When Ge4Se2STe (Cmmm) is calculated with SevenNet-l3i5 (machine-learned potential), the volume is 23.2 Å³/atom.

When YScAg2 (P4/mmm) is calculated with PET-MAD-S 1.6 (machine-learned potential), the volume is 22.0 Å³/atom.

We ran PBEsol on ScZn3 (Fm-3m) and found that its volume is 15.3 Å³/atom.

When YIrRh2C (P4/mmm) is calculated with r2SCAN, the volume is 14.5 Å³/atom.

We ran N12 on TiMo7 (P4/mmm) ((001) in-plane biaxial strain of -2%) and found that its volume is 15.0 Å³/atom.

When Mg5TeSe4 (Immm) is calculated with r2SCAN, the volume is 21.7 Å³/atom.

When CaAg2Si2 (I4/mmm) is calculated with TM, the volume is 18.6 Å³/atom.

When MoSiGe (P3212) is calculated with AM05, the volume is 13.9 Å³/atom.

When TiWN2 (I41/amd) is calculated with SevenNet-l3i5 (machine-learned potential), the volume is 10.2 Å³/atom.

When TaIr (Cmcm) is calculated with optB88-vdW, the volume is 16.6 Å³/atom. In experiments on TaIr (Pmma), the volume is 15.47 Å³/atom (diffraction).

When Au2Cu (P4/nmm) is calculated with PET-MAD-S 1.6 (machine-learned potential), the volume is 15.7 Å³/atom.

We ran PBEsol on Hf5S (C2/m) and found that its volume is 20.3 Å³/atom.